| Formula | Space group | System | Method | Remark | Result | expt. |
|---|---|---|---|---|---|---|
| vacancy-ordered double perovskite rubidium hexabromopalladate | - | (110) slab, 7.3 Å film | PBEsol | - | theoretical band gap 0.91 eV | - |
| ordered Hf₂Mo₀.₅W₀.₅Si₂ | P4/m | - | r2SCAN | - | density 11.10 g/cm³; mean distance to the nearest neighbour 2.540 Å; lattice constant a 6.649 Å; lattice constant c 3.744 Å; mean distance from W to its 4 nearest neighbours 2.617 Å; mean distance from Mo to its 4 nearest neighbours 2.617 Å | - |
| CuCoNiS₄ | Imma | neutral antisite Co on the Ni sublattice, 28-atom cell | LDA | - | density of states within about 0.4 eV of the Fermi level 0.512 states/eV per atom | - |
| CaCo₄Sn₆ | I4̄2m | (001) slab, 13.9 Å film | PBEsol | - | density of states within about 0.2 eV of the Fermi level 0.583 states/eV per atom | - |
| Co₂PtNiCu₄ | P3m1 | (112̄0) slab, 6.4 Å film | HSE06 | - | magnetic moment 0.67 μB/atom | - |
| InTaOBr₄ | C2 | freestanding sheet, 4 layers | PBEsol | - | electron affinity 5.30 eV | - |
| chalcopyrite magnesium silicon arsenide | I4̄2d | Sb atom occupying a Si lattice site, 1 in 16 | HSE06 | - | theoretical widest gap near the Fermi level 1.521 eV; theoretical gap between filled and empty levels 0.000 eV | undoped MgSiAs2 (I-42d): optical gap 1.83 eV (at an unstated temperature) |
| chalcopyrite CuGaSe2 | I-42d | Mo substituting for Ga, 25% Mo | HLE17 | - | net spin moment of the cell 1 μB; largest spin moment on one atom 0.966 μB | - |
| Si₃N₄ (silicon nitride) | P1 | - | HSE06 | - | lattice constant a 5.615 Å; lattice constant b 7.746 Å; lattice constant c 7.753 Å | - |
| TiNb₂Ru₃ | P3̄m1 | (112̄0) slab, 4.4 Å film | r²SCAN+SOC | - | theoretical band gap 0.00 eV | - |
| ferroelectric lithium tantalate | R3c | Sc atom occupying a Ta lattice site, 1 in 14 | PBEsol | - | net spin moment of the cell 2 μB; largest spin moment on one atom 0.356 μB | - |
| Mg₂Ga | P31c | In atom occupying a Ga lattice site (site 1 of 2), 1 in 18 | HSE06 | doubtful: the cells may differ in a second way, such as a distortion that only some of them made, so their differences needn't come from the stated change | substitution energy 0.37 eV | - |
| Se₂Cl | C2/m | P atom occupying a Se lattice site (3-fold site), 1 in 24 | HSE06+D3(BJ) | doubtful: it includes the strain energy of another functional's geometry | substitution energy 0.32 eV | - |
| ScAu5 | C2/m | (010) surface, 6.1 Å film | PBEsol | - | density of states within about 0.2 eV of the Fermi level 0.473 states/eV per atom | - |
| BaSbSe2F | P21/c | - | rVV10 | - | theoretical band gap 0.85 eV | - |
| ZrIrNi | P2₁/m | - | r2SCAN | - | density of states within about 0.4 eV of the Fermi level 0.726 states/eV per atom | - |